According to LDA, CdCl2-type nickel iodide has a volume of 25 A^3/atom.
At the PBE level, Ge1 Sn2 Te3 in P3̄m1 (remark: doubtful: the gap is so narrow that the bands may be crossed or inverted) shows a calculated band-gap energy of 0.1 eV.
According to GFN1-xTB (tight binding), 21R-silicon carbide (biaxially strained by +1% in the (0001) plane) has an electron effective mass of 0.59 m₀. In experiments on unstrained SiC (α, P63mc), the electron mass is 0.6 m_e (averaged effective mass).
According to PET-OMat-S (machine-learned potential), ScFeGe in P-62m (remark: doubtful: it relaxed to a cell whose proportions differ from the given one's by over 8%) has a volume of 16 A^3/atom.
At the PBE level, Cr2 F8 In1 Li1 in I422 shows a mass per unit volume of 4.291 g/cc, a mean nearest-neighbor separation of 2.032 Å, an a-axis lattice constant of 5.298 Å, a c of 10.42 Å and an average of the 4 shortest interatomic distances from the Cr site of 1.982 Å.
At the PBE+D3(BJ) level, O4 Si1 Sn1 in F222 shows an electron effective mass of 0.61 m₀.
At the MACE-MPA-0 (machine-learned potential) level, Ta6WB7 in C2/m shows a volume of 12 A^3/atom.
At the r²SCAN level, alpha-cesium lead bromide ([111] axis strained uniaxially by -2.4%) shows a volume of 42 A^3/atom. As measured, unstrained CsPbBr3 (Pm-3m) has a volume of 40.45 Å³/atom (diffraction).
According to PBE, Al3 B1 P4 in P4̄3m has an arithmetic mean of the Voigt and Reuss shear moduli of 59.19 GPa, an E_VRH of 147.1 GPa, a C11 of 152.3 GPa, a C12 of 66.38 GPa and a C44 of 73.38 GPa.
At the r2SCAN+D3(BJ) level, Mo4 S1 Se7 in P3m1 (biaxially strained by +1% in the (0001) plane) shows a direction-averaged hole mass m_h (harmonic mean) of 1.005 m₀, a strain energy per atom of 2.674 meV per atom and a mean in-plane stress σ_∥ (positive = tensile) of 2.261 GPa.
According to PBEsol, TaNb in Cmmm has a lowest zone-centre optic mode frequency (negative when imaginary) of 116.8 cm-1.
At the PBE level, L10 AuAg (biaxially strained by +0.5% in the (100) plane) shows a c of 4.232 Å, a mass per unit volume of 14.12 g/cc, a mean nearest-neighbor separation of 2.897 Å, a minimum first-shell coordination distance d_min of Ag of 2.897 Å, a d_max from Ag to its first coordination shell of 2.952 Å and an out-of-plane strain ε_⊥ for the (100) orientation of -0.419 %.